1. Ra2SrMoO6 [R-3], start: r²SCAN: G0W0@r2SCAN least direct gap by G0W0 from r2SCAN 3.84 eV, excess of the least direct gap over the band gap by G0W0 from r2SCAN 0.00 eV
2. RbSbF6 [R-3]: G0W0@r2SCAN least direct gap by G0W0 from r2SCAN 10.54 eV, excess of the least direct gap over the band gap by G0W0 from r2SCAN 0.03 eV
3. HfN2 [P63/mmc], start: r²SCAN: G0W0@r2SCAN least direct gap by G0W0 from r2SCAN 2.58 eV, excess of the least direct gap over the band gap by G0W0 from r2SCAN 0.08 eV
4. beta-NNbO: G0W0@r2SCAN least direct gap by G0W0 from r2SCAN 2.65 eV, excess of the least direct gap over the band gap by G0W0 from r2SCAN 0.17 eV; vs experiment: NNbO (P21/c): band gap = 2.1 eV (film)
5. Y3CHSe2 [P63/mmc], start: r²SCAN: G0W0@r2SCAN least direct gap by G0W0 from r2SCAN 1.40 eV, excess of the least direct gap over the band gap by G0W0 from r2SCAN 0.11 eV
6. rhombohedral LuNbO$_{6}$Sn$_{2}$ [#160]: G0W0@r2SCAN least direct gap by G0W0 from r2SCAN 4.05 eV, excess of the least direct gap over the band gap by G0W0 from r2SCAN 0.00 eV
7. double perovskite Cs2NaScCl6 [Fm-3m]: G0W0@r2SCAN least direct gap by G0W0 from r2SCAN 7.42 eV, excess of the least direct gap over the band gap by G0W0 from r2SCAN 0.00 eV
8. defect chalcopyrite Al$_{2}$Te$_{4}$Zn, start: r²SCAN: G0W0@r2SCAN least direct gap by G0W0 from r2SCAN 3.00 eV, excess of the least direct gap over the band gap by G0W0 from r2SCAN 0.01 eV
9. triclinic Ag$_{2}$AsO$_{6}$V [#2]: G0W0@r2SCAN least direct gap by G0W0 from r2SCAN 3.18 eV, excess of the least direct gap over the band gap by G0W0 from r2SCAN 0.04 eV
10. half-Heusler LiMgP, start: r²SCAN: G0W0@r2SCAN least direct gap by G0W0 from r2SCAN 3.81 eV, excess of the least direct gap over the band gap by G0W0 from r2SCAN 1.07 eV
11. ZnS2O7 [C2]: G0W0@r2SCAN least direct gap by G0W0 from r2SCAN 8.94 eV, excess of the least direct gap over the band gap by G0W0 from r2SCAN 0.31 eV
12. SrZrN2 [R-3m], start: r²SCAN: G0W0@r2SCAN least direct gap by G0W0 from r2SCAN 1.68 eV, excess of the least direct gap over the band gap by G0W0 from r2SCAN 0.53 eV
13. rhombohedral NO$_{2}$Si [#146]: G0W0@r2SCAN least direct gap by G0W0 from r2SCAN 10.49 eV, excess of the least direct gap over the band gap by G0W0 from r2SCAN 0.12 eV
14. BPS3 [P212121], start: r²SCAN: G0W0@r2SCAN least direct gap by G0W0 from r2SCAN 4.11 eV, excess of the least direct gap over the band gap by G0W0 from r2SCAN 0.08 eV
15. monoclinic NaO$_{6}$ReSr$_{2}$ [#14]: G0W0@r2SCAN least direct gap by G0W0 from r2SCAN 4.31 eV, excess of the least direct gap over the band gap by G0W0 from r2SCAN 0.09 eV
16. rhombohedral F$_{6}$SiSr [#148]: G0W0@r2SCAN least direct gap by G0W0 from r2SCAN 12.90 eV, excess of the least direct gap over the band gap by G0W0 from r2SCAN 0.00 eV
17. orthorhombic BeClH [#36], start: r²SCAN: G0W0@r2SCAN least direct gap by G0W0 from r2SCAN 8.94 eV, excess of the least direct gap over the band gap by G0W0 from r2SCAN 0.21 eV
18. beta-NaFeO2-type InLiS$_{2}$, start: r²SCAN: G0W0@r2SCAN least direct gap by G0W0 from r2SCAN 3.89 eV, excess of the least direct gap over the band gap by G0W0 from r2SCAN 0.00 eV; vs experiment: band gap = 3.57 eV (298 K)
19. suredaite (PbS$_{3}$Sn), start: r²SCAN: G0W0@r2SCAN least direct gap by G0W0 from r2SCAN 1.82 eV, excess of the least direct gap over the band gap by G0W0 from r2SCAN 0.04 eV; vs experiment: band gap = 1.05 eV (orthorhombic)
20. NaMgBi [P4/nmm], start: r²SCAN: G0W0@r2SCAN least direct gap by G0W0 from r2SCAN 1.15 eV, excess of the least direct gap over the band gap by G0W0 from r2SCAN 0.02 eV
21. rhombohedral BrF$_{6}$K [#166]: G0W0@r2SCAN least direct gap by G0W0 from r2SCAN 7.11 eV, excess of the least direct gap over the band gap by G0W0 from r2SCAN 0.03 eV
22. orthorhombic Na$_{3}$O$_{4}$V [#31], start: r²SCAN: G0W0@r2SCAN least direct gap by G0W0 from r2SCAN 7.09 eV, excess of the least direct gap over the band gap by G0W0 from r2SCAN 0.05 eV
23. orthorhombic ClMg$_{2}$O$_{4}$P [#33]: G0W0@r2SCAN least direct gap by G0W0 from r2SCAN 8.84 eV, excess of the least direct gap over the band gap by G0W0 from r2SCAN 0.04 eV
24. monoclinic BF$_{5}$HNa [#9], start: r²SCAN: G0W0@r2SCAN least direct gap by G0W0 from r2SCAN 13.55 eV, excess of the least direct gap over the band gap by G0W0 from r2SCAN 0.00 eV